[r²SCAN] Ta3Sb (Pm-3n): volume per atom = 18.3 Å³/atom; vs measured: volume 18.24 Å³/atom (diffraction)
[r²SCAN] YScO2(O2) (Cm): modulus of rigidity (G) = 75 GPa, E = 196 GPa
[r²SCAN+U+rVV10] Cs3CoCl5 (Pnma): volume per atom = 33.5 Å³/atom; vs measured: Cs3CoCl5 (I4/mcm): volume 32.97 Å³/atom (diffraction)
[r²SCAN] Cu2CoGeSe4 (I-42m): magnetic moment = 0.00 Bohr magnetons per atom